DFT results

When Cu<sub>3</sub>AsSe<sub>4</sub> (space group #215) ([001] axis strained uniaxially by -3%) is calculated with PET-OMat-S (machine-learned potential), the average volume per atom is 22.0 Å3/atom. When Co<sub>7</sub>Pt<sub>3</sub>Fe<sub>2</sub> (space group #12) is calculated with r²SCAN, the average volume per atom is 12.4 Å3/atom. When wurtzite zinc(II) selenide (space group #186) is calculated with LDA, the average volume per atom is 21.8 Å3/atom. Measurements on it find a volume of 22.39 Å³/atom (diffraction). We ran SevenNet-l3i5 (machine-learned potential) on Ag<sub>3</sub>Pd<sub>2</sub> (space group #166) and found that its average volume per atom is 16.9 Å3/atom. When Sn<sub>4</sub>Mg<sub>2</sub>CN (space group #164) is calculated with PET-OMAD-S (machine-learned potential), the average volume per atom is 19.1 Å3/atom. When TaCrSr<sub>2</sub>O<sub>6</sub> (space group #225) (moments aligned ferromagnetically) is calculated with r²SCAN, the average volume per atom is 12.3 Å3/atom. When IrTiHf<sub>2</sub>O<sub>8</sub> (space group #12) (under biaxial strain of -1.5% in the (001) plane) is calculated with r²SCAN, the average volume per atom is 11.5 Å3/atom. When nickel (space group #166) is calculated with HSE06, the average volume per atom is 11.3 Å3/atom. Measurements on Ni (Fm-3m) find a volume of 10.94 Å³/atom (diffraction).